C12H7ClFN3 (P-1): calculated and measured properties

Volume. Calculations give 10.38 Å³/atom with r²SCAN+rVV10. Experiment gives 11.15 Å³/atom (293 K, diffraction).